First-principles data

As2Se3 (R-3m), +3.6% biaxial strain in the (0001) plane, other dimensions held | HSE06+D3 | mean nearest-neighbour distance: 2.673 angstrom | distance from selenium to the closest atom in its first coordination shell: 2.638 angstrom | longest center-to-vertex distance in the Se coordination polyhedron: 2.816 angstrom
alpha-SnS (Pnma), -2.4% biaxial strain in the (010) plane | PET-OMat-S (machine-learned potential) | mean atomic volume: 24.8 Å³ per atom; vs measured: unstrained SnS (Pnma): volume = 24.31 Å³/atom (diffraction)
BaMg4Sn2Si (P4/mmm), on the lattice of BaMg4Ge2Si | GGA-PBEsol | density of states within about 0.2 eV of the Fermi energy: 0.254 states/eV per atom
rock-salt CaTe (Fm-3m), at 1.5 GPa | GGA-PBEsol | static relative permittivity: 11.9
velikite (Cu$_{2}$HgSnS$_{4}$) | GGA-PBEsol (remark: doubtful) | κ$_{L}$,c(300 K): 1.972 W/m-K
LiTaOsPb (F$\bar{4}$3m, No. 216) | WC | CBM effective mass: 0.47 m_0
KInO$_{2}$ (P$\bar{3}$m1, No. 164) | HSE | computed energy gap: 3.75 eV
ordered Na$_{0.5}$Li$_{2.5}$H$_{2}$At (C222, No. 21) | GGA-PBEsol | mean atomic volume: 15.5 Å³ per atom
TaSbAs (P1, No. 1) | r²SCAN | computed energy gap: 0.00 eV
HfRh$_{2}$Zn (Fm$\bar{3}$m, No. 225) | r²SCAN | electron-phonon coupling strength λ: 0.094 | electronic mean free path at room temperature: 28.17 nm
CsLi$_{2}$Sb (R$\bar{3}$m, No. 166) | MACE-MPA-0+D3(BJ) (machine-learned potential) | G$_{Hill}$: 15.23 GPa | isotropic Young's modulus in the Voigt–Reuss–Hill (VRH) scheme: 36.96 GPa | elastic constant C$_{11}$: 69.79 GPa | elastic constant C$_{12}$: 16.71 GPa | elastic constant C$_{13}$: 0.87 GPa | elastic constant C$_{33}$: 34.13 GPa
Co$_{3}$Ga$_{2}$Ge (Cmmm, No. 65), [100]–[001] shear strain: +1.2% | GGA-PBEsol | min. optical phonon freq. at Γ (imag. as negative): 97.13 cm⁻¹
Ba$_{2}$Pb$_{2}$SbSe$_{2}$Br (I4/mmm, No. 139) | r²SCAN | crystallographic density D$_{x}$: 6.025 g cm⁻³ | mean nearest-neighbour distance: 3.170 angstrom | lattice parameter a: 6.643 angstrom | c-axis lattice parameter: 13.10 angstrom | average distance d$_{avg}$ from Ba to the 6 nearest atoms: 3.306 angstrom | average distance d$_{avg}$ from Pb to the 6 nearest atoms: 3.315 angstrom
La$_{2}$RhAu (R3m, No. 160) | PET-MAD-S 1.6 (machine-learned potential) (remark: without LO-TO splitting) | top zone-centre optical mode: 134 cm⁻¹
half-Heusler ErPtBi | r²SCAN | maximum site-projected spin moment: 2.841 μB
SrZn$_{2}$GaSi (I4mm, No. 107) | GGA-PBEsol (remark: without LO-TO splitting) | top zone-centre optical mode: 319 cm⁻¹
chalcopyrite ZnGeSb$_{2}$, (001)-plane biaxial strain: +3% | r²SCAN | (001) out-of-plane strain: -2.807 %
ordered Sc$_{0.25}$In$_{0.5}$Al$_{0.25}$N (R3m, No. 160), (0001)-plane biaxial strain: -1% | HSE | computed lowest direct bandgap: 2.890 eV
Sr$_{2}$AlAsO$_{6}$ (Fm$\bar{3}$m, No. 225) | HSE | heat of formation: -2.51 eV atom⁻¹
LaNiBi (F$\bar{4}$3m, No. 216), [001]–[110] shear strain: +3.6% | r²SCAN | min. optical phonon freq. at Γ (imag. as negative): 95.84 cm⁻¹
ordered MgS$_{0.25}$Te$_{0.75}$ (R3m, No. 160) | r²SCAN | mean atomic volume: 30.8 Å³ per atom
Mg2HgZn2Te5 (R3m) | PET-OMat-S (machine-learned potential) | G$_{Hill}$: 14.54 GPa | isotropic Young's modulus in the Voigt–Reuss–Hill (VRH) scheme: 38.50 GPa | elastic constant C$_{11}$: 58.63 GPa | elastic constant C$_{12}$: 26.30 GPa | elastic constant C$_{13}$: 22.42 GPa | elastic constant C$_{33}$: 68.24 GPa
BaMgO$_{2}$ (P4/nmm, No. 129) | GGA-PBEsol (remark: doubtful) | harmonic average of the effective mass of holes over crystal directions: 1.498 m_0
Ta$_{3}$Ru (Pm$\bar{3}$n, No. 223) | r²SCAN | lattice parameter a: 5.141 angstrom | crystallographic density D$_{x}$: 15.74 g cm⁻³ | mean nearest-neighbour distance: 2.646 angstrom
InAlAsBi (Pmmn) | PET-OMAD-S (machine-learned potential) | mean atomic volume: 23.9 Å³ per atom
ordered Ca$_{2}$Mg$_{0.5}$Cd$_{0.5}$Pd$_{2}$ (C2/m, No. 12) | HSE | computed energy gap: 0.00 eV
4H-silver (P6$_{3}$/mmc, No. 194), (0001)-plane biaxial strain: -1% | r²SCAN | lattice parameter a: 2.880 angstrom | c-axis lattice parameter: 9.522 angstrom | crystallographic density D$_{x}$: 10.47 g cm⁻³ | mean nearest-neighbour distance: 2.880 angstrom | distance from silver to the closest atom in its first coordination shell: 2.880 angstrom | longest center-to-vertex distance in the Ag coordination polyhedron: 2.904 angstrom; vs measured: unstrained Ag (P63/mmc): a = 2.886, c = 10 Å (diffraction); unstrained Ag (phase not stated): density = 10.5 g/cm³ (293 K, cubic)
Ga5Al3P8 (P3m1), on the lattice of Ga5Al3As8 | HSE | computed energy gap: 2.00 eV
Cs$_{2}$SrPbCl$_{6}$ (Fm$\bar{3}$m, No. 225) | LDA | mean atomic volume: 33.6 Å³ per atom
LuScTe$_{2}$BrCl (Pmm2, No. 25), (001)-plane biaxial strain: +3% | rVV10 | mean atomic volume: 33.1 Å³ per atom
MgCd3Hg2Se6 (P3m1) | r²SCAN (remark: without LO-TO splitting) | top zone-centre optical mode: 294 cm⁻¹
LuCuOTe (P4/nmm, No. 129) | HSE | min. optical phonon freq. at Γ (imag. as negative): 45.17 cm⁻¹